Computed values

crystal	space group	experimental value	theory	cell volume per atom [Å³/atom]
Ta2Se (tantalum selenide)	#129	volume 18.67 Å³/atom (diffraction)	DFT-PBEsol	18.5
WZ indium(III) phosphide	-	InP (F-43m): volume 25.27 Å³/atom (diffraction)	DFT (LDA)	25.1
Ti4V4Mn4FeCo3	I4mm	-	SevenNet-0 (machine-learned potential)	12.4
Al2In2As3Sb	#25	-	DFT-r2SCAN	27.0
GeTiO3	P4mm	-	MACE-MPA-0 (machine-learned potential)	13.5
Cs3P2Cl9	P-3m1	-	DFT-PBEsol	28.7
Ca3GaAl2Sb (calcium gallium aluminum antimonide)	#44	-	SevenNet-l3i5 (machine-learned potential)	27.1
ordered PbS0.5Te0.5	#166	-	DFT-PBEsol	29.3
Cd3PbSn2S6	Pm	-	PET-MAD-S 1.6 (machine-learned potential)	22.9
HgCdSeTe	#160	-	DFT-PBE	33.3
Bi2Sb2Se3Te3	#12	-	DFT-PBEsol	30.1
Au3AsS3	#161	-	SevenNet-l3i5 (machine-learned potential)	23.3
Bi2ZnS4	I-42d	-	PBE+D3	26.1
Nb3Ta2CN4	#139	-	DFT-PBEsol	10.6
SrMgCuSb2	P3m1	-	DFT-PBEsol	26.8
Si2GeSn	P3m1	-	DFT-PBE	24.9